HSE predicts that CoAs₂O₆ (#162) has a maximum phonon frequency ω_max at Γ (HSE06, no NAC) of 761 cm^-1, a band strength A of the most intense infrared absorption with the HSE06 hybrid functional of 2715 km/mol per formula unit, a total IR intensity per unit volume (HSE06) of 68.93 km/mol per Å³, a HSE06-calculated ratio of the strongest infrared line's strength to the summed strength of all lines of 44 % and a frequency ω of the mode with the highest IR intensity at the HSE06 level of 569 cm^-1.

HSE predicts that BaNiTeO₆ (#149) has a maximum phonon frequency ω_max at Γ (HSE06, no NAC) of 718 cm^-1, a band strength A of the most intense infrared absorption with the HSE06 hybrid functional of 2800 km/mol per formula unit, a total IR intensity per unit volume (HSE06) of 40.55 km/mol per Å³, a HSE06-calculated ratio of the strongest infrared line's strength to the summed strength of all lines of 54 % and a frequency ω of the mode with the highest IR intensity at the HSE06 level of 522 cm^-1.

HSE predicts that the calcium tungsten oxide Ca₃WO₆ (#148) has a maximum phonon frequency ω_max at Γ (HSE06, no NAC) of 828 cm^-1, a band strength A of the most intense infrared absorption with the HSE06 hybrid functional of 2883 km/mol per formula unit, a total IR intensity per unit volume (HSE06) of 70.29 km/mol per Å³, a HSE06-calculated ratio of the strongest infrared line's strength to the summed strength of all lines of 30 % and a frequency ω of the mode with the highest IR intensity at the HSE06 level of 357 cm^-1. As measured, Ca3WO6 (P21/c) has a highest zone-centre phonon of 811 cm⁻¹ (powder, Raman).

HSE gives GeVO₄ (#141) a maximum phonon frequency ω_max at Γ (HSE06, no NAC) of 975 cm^-1, a dS/dΩ of the strongest Raman line with ω > 50 cm⁻¹ (HSE06) of 225.1 10⁻⁹ per cm and steradian, a HSE06-calculated total Raman efficiency S_tot for shifts above 50 cm⁻¹ without LO lines of 1150.9 10⁻⁹ per cm and steradian and a HSE06 area fraction of the strongest peak in the Raman spectrum of 20 %.